According to PET-OMat-S (machine-learned potential), Ni₅GaP (No. 123) ((100)-plane biaxial strain: +1.6%) has a mean atomic volume of 11.7 Å3/atom.
At the PET-OMAD-S (machine-learned potential) level, ZnLuAlSe₄ (No. 82) (external pressure of 2 GPa) shows a mean atomic volume of 22.5 Å3/atom.
According to PET-OMat-S (machine-learned potential), Mo₃Cr₅ (No. 123) has a mean atomic volume of 13.2 Å3/atom.
At the PBEsol level, Cs2K2Zn4Sb3P (Cm) shows a mean atomic volume of 31.1 Å3/atom.
According to PET-MAD-S 1.6 (machine-learned potential), In₃GaAs₄ (No. 38) ((001)-plane biaxial strain: +1.5%) has a mean atomic volume of 28.8 Å3/atom.
At the r2SCAN level, CsSiS₃ (No. 2) shows a mean atomic volume of 28.4 Å3/atom.
At the PET-OMat-S (machine-learned potential) level, La6InGe2 (P-62m) shows a mean atomic volume of 30.9 Å3/atom.
According to r2SCAN, HfAg (No. 129) has a mean atomic volume of 19.2 Å3/atom.
According to rVV10, SbS (No. 186) has a mean atomic volume of 30.1 Å3/atom.
At the SOGGA level, MgZnLa₂Sn₂ (No. 71) shows a mean atomic volume of 26.2 Å3/atom.
According to r2SCAN-L, La₆O₆SeS₂ (No. 162) has a mean atomic volume of 20.0 Å3/atom.
Experimentally, Zn2SiO4 (Imma) has a volume of 9.90 Å³/atom (diffraction). At the HSE06 level, Zn2SiO4-V (Imma) shows a mean atomic volume of 10.0 Å3/atom.
According to r2SCAN+D3(BJ), Zr₃S₂Te₂Se₂ (No. 1) (ordering with P1 symmetry, 40% of pairs unlike) has a mean atomic volume of 27.0 Å3/atom.
At the PBEsol level, digadolinium carbide (Gd₂C) (No. 166) (ε_[0001] = -2%, uniaxial) shows a mean atomic volume of 22.3 Å3/atom.
According to HSE06, Al₂B₄As₃PSb₂ (No. 8) (ε_[010] = -1.5%, uniaxial) has a mean atomic volume of 17.6 Å3/atom.
According to GFN1-xTB (tight binding), Sn₂SiGe₂ (No. 160) ((0001)-plane biaxial strain: +1.2%) has a mean atomic volume of 27.7 Å3/atom.
According to PBEsol, Au₃NbTe₄ (No. 46) has a mean atomic volume of 27.0 Å3/atom.
According to PBEsol, ErNiAs (No. 216) has a mean atomic volume of 17.9 Å3/atom.
At the r2SCAN+D3(BJ) level, SrMn₂O₈ (No. 164) shows a mean atomic volume of 15.2 Å3/atom.
At the PBEsol level, Ca2NiPdO6 (R-3) (R-3 order with 100% unlike pairs) shows a mean atomic volume of 11.8 Å3/atom.
Experiment gives PuTe (Fm-3m) a volume of 29.55 Å³/atom (diffraction). According to SevenNet-0 (machine-learned potential), plutonium monotelluride (PuTe) (No. 221) has a mean atomic volume of 27.5 Å3/atom.
At the PBEsol level, TiZnAl (P63/mmc) (+1% uniaxial strain along [1-100]) shows a mean atomic volume of 15.2 Å3/atom.
According to rev-vdW-DF2, HfSnS4 (C2/m) has a mean atomic volume of 22.7 Å3/atom.
At the PBEsol level, Li3ReO4 (Imm2) shows a mean atomic volume of 11.7 Å3/atom.